Q: What does PBE+D3(BJ) give for WO2 [P63/mmc]?
A: The shear modulus (Hill average) is 61.25 GPa, the Young's modulus (Hill average) is 154.9 GPa, the elastic constant C11 is 526.2 GPa, the elastic constant C12 is 174.2 GPa and the elastic constant C13 is 10.15 GPa.

Q: What does PBE give for wurtzite HgTe [P63mc]?
A: The volume is 36.9 Å³/atom.
When HgTe (F-43m) is measured, the volume is 33.70 Å³/atom (diffraction).

Task: estimate the vdW-DF-cx result for MnVTa2 [P2/m] ((001)-plane biaxial strain: +2%, cell clamped out of plane).
Answer: density of states within about 0.2 eV of the Fermi level 0.993 states/eV per atom, mean Fermi velocity 3.712 10⁵ m/s, energy relative to the unstrained cell 17.54 meV/atom and mean in-plane stress, positive in tension 8.820 GPa

Q: What does PBE give for Hg4CsAs3 [P4/mmm]?
A: The density of states within about 0.2 eV of the Fermi level is 0.366 states/eV per atom.